Simulation summary

Compound, Space group, Case, lab value, Theory, Volume [Å3/atom]
orthorhombic LaPtGe2, "Cmcm, No. 63", -, -, MACE-MPA-0 (machine-learned potential), 21.6
tetragonal La2FeIrPd2Sb4, "P4mm, No. 99", 1 + 1 superlattice, -, PBEsol, 21.2
orthorhombic VB, "Pnma, No. 62", -, VB (Cmcm): volume 9.43 Å³/atom (diffraction), PBEsol, 8.9
cubic WCr2, "Fd-3m, No. 227", -, -, PBEsol, 12.7
Pd3Cu2, R-3m, -, -, EAM (force field), 13.8
orthorhombic Hf2Ti2In2AlGa, "Pmm2, No. 25", 2 + 2 superlattice, -, r²SCAN, 18.6
triclinic Y4PdAuPb2, "P-1, No. 2", 2 + 2 superlattice, -, PET-OMAD-S (machine-learned potential), 25.2
hexagonal MgAuB4, "P6/mmm, No. 191", 2 + 2 superlattice, -, r²SCAN, 10.1